{"formula": "Y3Co8Sn4", "sg": "P63mc", "xc": "DFT (r2SCAN)", "remark": "the magnetic order is undecided", "largest atomic magnetic moment [μ_B]": 1.98, "saturation magnetic polarisation Js [T]": 0.00, "unsigned degree of spin polarisation at EF [%]": 0.0, "experimental value": "saturation moment per atom = 0.1693 μB (polycrystal, 2 K, isothermal magnetisation)"}
{"formula": "Sr2MnGe2O7", "sg": "P-421m", "xc": "r2SCAN+U", "largest atomic magnetic moment [μ_B]": 4.04, "saturation magnetic polarisation Js [T]": 0.00, "energy gain of the FM state over the most stable alternative spin configuration [meV per magnetic atom]": -2, "experimental value": "ordered moment = 3.99 μB (for Mn, 2.5 K, neutron powder diffraction)"}
{"formula": "ThFe2P2", "sg": "I4/mmm", "xc": "DFT (r2SCAN)", "largest atomic magnetic moment [μ_B]": 0.91, "saturation magnetic polarisation Js [T]": 0.00, "unsigned degree of spin polarisation at EF [%]": 0.0, "energy gain of the FM state over the most stable alternative spin configuration [meV per magnetic atom]": -154}
{"formula": "MnCrO4", "sg": "I41md", "xc": "r2SCAN+U", "largest atomic magnetic moment [μ_B]": 2.66, "saturation magnetic polarisation Js [T]": 1.04, "unsigned degree of spin polarisation at EF [%]": 100, "energy gain of the FM state over the most stable alternative spin configuration [meV per magnetic atom]": 25, "experimental value": "Mn0.5Cr0.5O2 (alloy, orthorhombically distorted rutile, CaCl2 type, Pnnm): saturation moment per atom = 0.107 μB"}